Calculated properties

r²SCANh run on iridium trisilicide (P6_3mc) finished: volume = 15.4 Å³/atom; vs lab value: volume 13.57 Å³/atom (diffraction)
r²SCANh run on BiPdEr (F-43m) finished: elastic constant C33 = 147 GPa, elastic constant C44 = 48.2 GPa, elastic constant C66 = 48.2 GPa
B3LYP run on cubic scandium(III) oxide (Ia-3) finished: electronic permittivity = 3.96; vs lab value: electronic permittivity 3.96 (square of refractive index)
RPBE run on alpha-titanium aluminum carbide 312 finished: volume = 13.0 Å³/atom
PBE0 run on scandium aluminate perovskite (Pnma) finished: theoretical least direct gap = 7.54 eV
PBE0 run on calcite calcium carbonate (R-3c) finished: theoretical band gap = 7.90 eV
RPA run on α-manganese arsenide (P6_3/mmc), based on the r2SCAN crystal structure (remark: from α-Mn and grey As) finished: formation energy = -0.38 eV/atom; vs lab value: formation enthalpy -56.91 kJ/mol, or -0.2949 eV/atom (powder)
PBEsol, at 300 K with vibrations, on the crystal relaxed again in that run on α-AgGaO2 (R-3m) finished: volume = 12.1 Å³/atom; vs lab value: AgGaO2 (Pna21): volume 13.59 Å³/atom (293 K, diffraction)
r²SCANh run on niobium pentaiodide (P-1) finished: volume = 41.9 Å³/atom; vs lab value: volume 37.95 Å³/atom (diffraction)
HSEsol run on 1T-nickel ditelluride finished: volume = 21.9 Å³/atom; vs lab value: volume 22.94 Å³/atom (diffraction)
revPBE+D3 run on FeGeO6H6 (P1) (remark: D3 may have made this false) finished: formation energy = -1.12 eV/atom
rev-vdW-DF2 run on Zn2Mo3O8 (P63mc) finished: volume = 11.1 Å³/atom; vs lab value: volume 11.00 Å³/atom (18 K, diffraction)